First-principles data

Task: estimate the DFT-PBEsol result for YPdP (P63/mmc, no. 194) (remark: without LO-TO splitting).
Answer: maximum zone-center phonon frequency (no LO-TO splitting) 325 cm-1

Q: What does DFT-PBEsol give for CsCl-type H4NF (sheared by +1.5% between the [110] and [001] axes) (remark: without LO-TO splitting)?
A: The maximum zone-center phonon frequency (no LO-TO splitting) is 3011 cm-1.
In experiments on unstrained H4NF (P63mc), the highest zone-centre phonon is 2876 cm⁻¹ (powder, Raman spectroscopy).

Task: estimate the PET-OMat-S (machine-learned potential) result for MnV2O4 (Fd-3m) (remark: not the ground state; without LO-TO splitting).
Answer: maximum zone-center phonon frequency (no LO-TO splitting) 638 cm-1

Q: What does PET-OMat-S (machine-learned potential) give for BaSr3Au4Sb4 (C2/m, no. 12) (remark: without LO-TO splitting)?
A: The maximum zone-center phonon frequency (no LO-TO splitting) is 151 cm-1.

Q: What does DFT-PBEsol give for RbInMo2O8 (P-3m1) (remark: without LO-TO splitting)?
A: The maximum zone-center phonon frequency (no LO-TO splitting) is 967 cm-1.

Task: estimate the DFT-PBEsol result for Mg2Hg3STe4 (R3m, no. 160) (remark: without LO-TO splitting).
Answer: maximum zone-center phonon frequency (no LO-TO splitting) 263 cm-1

Q: What does DFT (r2SCAN) give for RbMgN3O6 (R3, no. 146) (remark: without LO-TO splitting)?
A: The maximum zone-center phonon frequency (no LO-TO splitting) is 1414 cm-1.

Q: What does hybrid DFT (HSE06) give for Mg2C3 (C2/m) (+3% biaxial strain in the (100) plane, other dimensions held) (remark: without LO-TO splitting)?
A: The maximum zone-center phonon frequency (no LO-TO splitting) is 1700 cm-1.

Q: What does GFN1-xTB (tight binding) give for GeSi6C (P3m1, no. 156) ((0001) in-plane biaxial strain of +1.5%) (remark: without LO-TO splitting)?
A: The maximum zone-center phonon frequency (no LO-TO splitting) is 514 cm-1.

Task: estimate the DFT-PBEsol result for Nb4Mo3Pt (Pmmm, no. 47) (remark: without LO-TO splitting).
Answer: maximum zone-center phonon frequency (no LO-TO splitting) 257 cm-1

Q: What does DFT (r2SCAN) give for Ca3SiO (Imma, no. 74) ((001) in-plane biaxial strain of +1%) (remark: without LO-TO splitting)?
A: The maximum zone-center phonon frequency (no LO-TO splitting) is 389 cm-1.

Task: estimate the PET-MAD-S 1.6+D3(BJ) (machine-learned potential) result for GeSiCSn (Cc, no. 9) (external pressure of 10 GPa) (remark: without LO-TO splitting).
Answer: maximum zone-center phonon frequency (no LO-TO splitting) 812 cm-1

Task: estimate the hybrid DFT (HSE06) result for V4NiZn (P4/mmm, no. 123) (remark: without LO-TO splitting).
Answer: maximum zone-center phonon frequency (no LO-TO splitting) 326 cm-1

Task: estimate the DFT (r2SCAN) result for Hg2Cd2Se2TeS (P1, no. 1) (remark: without LO-TO splitting).
Answer: maximum zone-center phonon frequency (no LO-TO splitting) 257 cm-1

Task: estimate the hybrid DFT (HSE06) result for La2NiCuC (P4/mmm) (remark: without LO-TO splitting).
Answer: maximum zone-center phonon frequency (no LO-TO splitting) 738 cm-1

Task: estimate the DFT (r2SCAN) result for herzenbergite (SnS) (uniaxial strain ε = -0.75% along [010]) (remark: without LO-TO splitting).
Answer: maximum zone-center phonon frequency (no LO-TO splitting) 295 cm-1

Q: What does DFT (r2SCAN) give for hexagonal PtSn (remark: without LO-TO splitting)?
A: The maximum zone-center phonon frequency (no LO-TO splitting) is 187 cm-1.

Q: What does HISS give for MgCaAuAg (F-43m, no. 216) (remark: without LO-TO splitting)?
A: The maximum zone-center phonon frequency (no LO-TO splitting) is 221 cm-1.

Q: What does DFT (LDA) give for InSiS3 (P-31m, no. 162) ((0001) in-plane biaxial strain of +1%) (remark: without LO-TO splitting)?
A: The maximum zone-center phonon frequency (no LO-TO splitting) is 571 cm-1.

Task: estimate the hybrid DFT (HSE06) result for MgRuIrAl (F-43m, no. 216) (remark: without LO-TO splitting).
Answer: maximum zone-center phonon frequency (no LO-TO splitting) 359 cm-1

Q: What does hybrid DFT (HSE06) give for ZrPt4Sn (F-43m, no. 216) (same cell size and shape as ZrNi4Sn) (remark: without LO-TO splitting)?
A: The maximum zone-center phonon frequency (no LO-TO splitting) is 446 cm-1.

Task: estimate the PET-MAD-S 1.6 (machine-learned potential) result for Cs2Li2SeTe (P4mm, no. 99) (remark: without LO-TO splitting).
Answer: maximum zone-center phonon frequency (no LO-TO splitting) 319 cm-1

Q: What does DFT-PBEsol give for NaNO2 (Imm2, no. 44) (remark: without LO-TO splitting)?
A: The maximum zone-center phonon frequency (no LO-TO splitting) is 1341 cm-1.
Experimentally, NaNO2 (Imm2) has a highest zone-centre phonon of 1320 cm⁻¹ (ferroelectric, 298 K, nu1 internal mode, A1; only TO frequencies listed).

Q: What does hybrid DFT (HSE06) give for In2SnS5 (P1, no. 1) (same cell size and shape as In2SnSe5) (remark: without LO-TO splitting)?
A: The maximum zone-center phonon frequency (no LO-TO splitting) is 378 cm-1.